Calculated properties

GGA-PBEsol gives the PtPS(110) surface in P213, cubic (8.2 Å film) a work function of 5.26 eV. HSE06 hybrid DFT gives the (100) surface of Ti2Pt in I4/mmm (7.8 Å film) a work function of 3.67 eV. optPBE-vdW predicts that the PdNi4Cu4(001) surface in I4/mmm, tetragonal (7.1 Å film) has a work function of 4.99 eV. optB86b-vdW predicts that the Hf6GaSb2(10-10) surface in P-62m, hexagonal (19.4 Å film) has a work function of 4.05 eV. r²SCAN+D3(BJ) gives a free-standing 2D crystal of 1T'-WTe2 in P21/m, monoclinic (4 layers) a work function of 4.61 eV. Experimentally, WTe2 (Pmn21) has a work function of 4.9 eV ((001) face, laser ARPES). TASK gives the (010) surface of AgCuNiSn in Ama2 (8.9 Å film) a work function of 4.08 eV. r2SCAN meta-GGA gives the (11-20) surface of Sr2IrZn in R3m (10.8 Å film) a work function of 2.86 eV. HSE03 gives the Nb2Sn3(001) surface in Cmce, orthorhombic (10.6 Å film) a work function of 4.23 eV. r2SCAN meta-GGA predicts that the Ca3NiAl3Si2(10-10) surface in P-62m, hexagonal (11.8 Å film) has a work function of 3.00 eV. BEEF-vdW predicts that the NaSr3Sb2H(100) surface in Immm, orthorhombic (11.8 Å film) has a work function of 3.47 eV. GGA-PBEsol gives the (11-20) surface of La2Pd2SiAs in P-6m2 (6.4 Å film) a work function of 3.60 eV. GGA-PBEsol gives the NbP2(110) surface in C2/m, monoclinic (6.0 Å film) a work function of 4.93 eV.